DFT results

tsumoite (bismuth monotelluride) by vdW-DF-cx → volume 33.9 Å³ per atom; vs experiment: volume = 33.89 Å³/atom (diffraction)
Be2PtOs (space group Fm-3m) by GGA-PBE → theoretical density 14.94 g/cc, cohesive energy Ec 5.69 eV per atom, total density of states (TDOS) at EF 0.72 per eV per atom
Rh2LaSb2 (space group P4/nmm) by r²SCAN → maximum local magnetic moment 0.40 μB, Js 0.00 T, abs(P(EF)) 0.0 %, E(lowest non-FM order) − E(FM) 0.0 meV per magnetic atom
LuNaBr4 (space group P2/c) by r2SCAN+rVV10 → ΔEf -1.96 eV per atom
Sn3Bi2Br6 (space group R-3m) by vdW-DF-cx → volume 34.2 Å³ per atom
MnMg2O3 (space group P2/c) by HSE → calculated minimum direct band gap 3.97 eV, theoretical density 4.27 g/cc
InPt2Pa2 (space group P4/mbm) by r²SCAN → calculated bandgap energy 0.00 eV
TiMgLu2O6 (space group P2_1/c), share: 22 by PBE0 with 22% exact exchange → PBE0 gap (22% EXX) 5.47 eV
FeKBr4 (space group Pnma) by r2SCAN+rVV10 → calculated bandgap energy 1.68 eV
GaSrSi (space group P-6m2) by GGA-PBE → magnetic moment per atom 0.00 μB per atom
AlKSi (space group P-3m1) by r²SCAN → volume 31.6 Å³ per atom
Ba2FeWO6 (space group I4/mmm) by r2SCAN+U → calculated minimum direct band gap 1.57 eV
sodium borohydride (space group R3) by HSE → calculated bandgap energy 7.85 eV
NbOsB (space group Pmma) by r²SCAN → volume 12.3 Å³ per atom
NiCoKAs2 (space group I-4m2) by r²SCAN → ΔEf -0.41 eV per atom
CuRh2 (space group P-3m1) by GGA-PBE → ΔEf 0.05 eV per atom
SnAg2Te3 (space group Cc) by HSE → calculated minimum direct band gap 0.40 eV
EuSr2SbO6 (space group Fm-3m) by PBEsol with Hubbard-I f levels → calculated band gap in the Hubbard-I approximation (zero or set by a 4f level) 3.6 eV
CoBeB (space group Ima2) by r²SCAN → magnetic moment per atom 0.00 μB per atom
RuLaI (space group P-3m1) by vdW-DF-cx → volume 30.8 Å³ per atom
VMn2F6 (space group P4_2/mnm) by r²SCAN → magnetic moment per atom 0.00 μB per atom
iron tetrafluoride (space group I4/mmm) by r²SCAN → calculated minimum direct band gap 1.94 eV
FeMn2Cl6 (space group C2/m) by r2SCAN+U → ΔEf -1.49 eV per atom
barium vanadium sulfide (space group F222) by r²SCAN → calculated minimum direct band gap 0.39 eV